We ran HSE06 on orthorhombic gallium aluminum nitride Ga5AlN6 (space group Cmmm) (+1% biaxial strain in the (001) plane) and found that its calculated minimum direct band gap is 2.498 eV. We ran PBEsol on BaPt4Cd (space group F-43m) (remark: without LO-TO splitting) and found that its highest phonon wavenumber at q = 0 (without LO–TO splitting) is 206 1/cm. We ran evGW0@r2SCAN on tetragonal scandium hafnium tantalum oxide ScHfTaO6 (space group P42nm) (+4.5% uniaxial strain along [100]) and found that its calculated minimum direct band gap is 5.534 eV. When rhombohedral silver scandium chloride Ag3ScCl6 (space group R-3) is calculated with r2SCAN+D3(BJ)-ATM (remark: doubtful), the CBM effective mass is 2.03 m_0. We ran PET-OMat-S (machine-learned potential) on rhombohedral silver strontium arsenide Ag4SrAs2 (space group R-3m) and found that its formation energy per atom is -0.32 eV atom⁻¹. When V4Pd (space group Fmmm) is calculated with r2SCAN, the incompressibility is 199 GPa. We ran PBEsol on tetragonal V-Ta-Ru compound V3TaRu2 (space group P4/mmm) and found that its incompressibility is 248 GPa. We ran LDA on La2YScO6 (space group P1) (remark: doubtful: it includes the strain energy of another functional's geometry) and found that its formation energy per atom is -3.80 eV atom⁻¹. We ran MACE-MPA-0 (machine-learned potential) on tetragonal Ti-Al-Ag compound Ti2AlAg (space group P4/mmm) and found that its Voigt–Reuss–Hill shear modulus is 47.64 GPa, its aggregate Young's modulus Y (VRH) is 125.8 GPa, its second-order elastic constant C11 is 143.8 GPa, its second-order elastic constant C12 is 97.62 GPa, its second-order elastic constant C13 is 101.6 GPa and its second-order elastic constant C33 is 161.4 GPa. We ran PET-MAD-S 1.6 (machine-learned potential) on ZnV2O6 (space group C2) (+5.4% shear strain between [010] and [001]) (remark: doubtful) and found that its total energy per atom referenced to zero strain is 4.300 meV atom⁻¹ and its σ_shear is 1.880 GPa. When tetragonal ordered Mg0.5Cd0.25Zn0.25Se (space group P-4m2) is calculated with TM, the formation energy per atom is -0.89 eV atom⁻¹. When tetragonal ruthenium palladium nickel germanide RuPdNi2Ge2 (space group P4mm) is calculated with MACE-MPA-0 (machine-learned potential), the second-order elastic constant C44 is 49.29 GPa and the isotropic Poisson ratio (VRH) is 0.375. When tetragonal zinc indium selenide ZnIn2Se4 (space group P-42m) is calculated with vdW-DF3-opt1, the volume per atom is 26.6 Å^3/atom. Experimentally, ZnIn2Se4 (I-4) has a volume of 26.60 Å³/atom (diffraction). We ran r2SCAN on tetragonal V-Au compound V4Au (space group I4/m) (on the lattice of Ta4Au) (remark: without LO-TO splitting) and found that its highest phonon wavenumber at q = 0 (without LO–TO splitting) is 199 1/cm. When orthorhombic ordered Ag2ZnIn0.5Ga0.5 (space group Cmmm) is calculated with OFR2, the volume per atom is 16.6 Å^3/atom. When orthorhombic In5GaP4Sb2 (space group C222) (-0.5% uniaxial strain along [010]) is calculated with MACE-MPA-0 (machine-learned potential), the lowest zone-center optical phonon frequency (negative if imaginary) is 46.40 1/cm.